First-principles data

BaSrHf2O6 (space group Fm-3m); DFT-PBEsol; average volume per atom 14.1 Å3/atom
post-perovskite MgGeO₃; MACE-MPA-0 (machine-learned potential); average volume per atom 9.4 Å3/atom [lab value: MgGeO3 (C2/c): volume = 10.88 Å³/atom (293 K, diffraction)]
Pb₃Sb₂O₈ (space group C2/m); r2SCAN+rVV10; average volume per atom 16.0 Å3/atom
In₄GaAlN₆ (space group P3); DFT-PBEsol; average volume per atom 13.8 Å3/atom
La2Er2In2O (space group I4/mmm); HSEsol; average volume per atom 26.3 Å3/atom
SrMg₂Hg₂ (space group I4/mmm), +2.4% biaxial strain in the (100) plane; MACE-MPA-0 (machine-learned potential); average volume per atom 27.0 Å3/atom
B5NAs2Sb2 (space group R3m); MACE-MPA-0 (machine-learned potential); average volume per atom 14.5 Å3/atom
Ga2B2N3P (space group R3m); DFT-PBEsol; average volume per atom 10.1 Å3/atom